With r2SCAN+D3, we obtain for gamma-AgI a volume of 34.8 A^3/atom. When it is measured, the volume is 34.31 Å³/atom (diffraction). Calculations on hexagonal Fe<sub>2</sub>P with BEEF-vdW yield a polycrystalline shear modulus G of 99.0 GPa, a polycrystalline Young's modulus E of 257 GPa, an aggregate Poisson's ratio of 0.300, a C11 of 350 GPa, a C12 of 147 GPa and a C13 of 158 GPa.